Computed values

According to HSE, rhombohedral GaAl3O6 (R3) has a calculated direct band gap of 6.91 eV. Measurements on GaAl3O6 (alloy, R-3c) find a band gap of 7.88 eV (film, XPS energy-loss onset).
At the linear response in r2SCAN level, tetragonal LiTi2Rh4In (P4/mmm) shows an EPC constant λ calculated with r2SCAN of 0.09.
At the r²SCAN level, KAu (Fm-3m) shows an electron effective mass for density of states calculations of 1.087 m_e, an electron effective mass in the lightest direction of 0.362 m_e, a m*_e along the heaviest axis of 0.362 m_e, an energy separation to the next conduction band at the CBM of 3.34 eV, a density of states effective mass of holes m_dh of 14.615 m_e and a lowest hole effective mass in any crystal direction of 2.686 m_e.
According to r²SCAN, triclinic K2Ca4USi4O16 (P-1) has an atomic volume of 14 Å^3/atom. When K2Ca4USi4O16 (P-1) is measured, the volume is 14.45 Å³/atom (296 K, diffraction).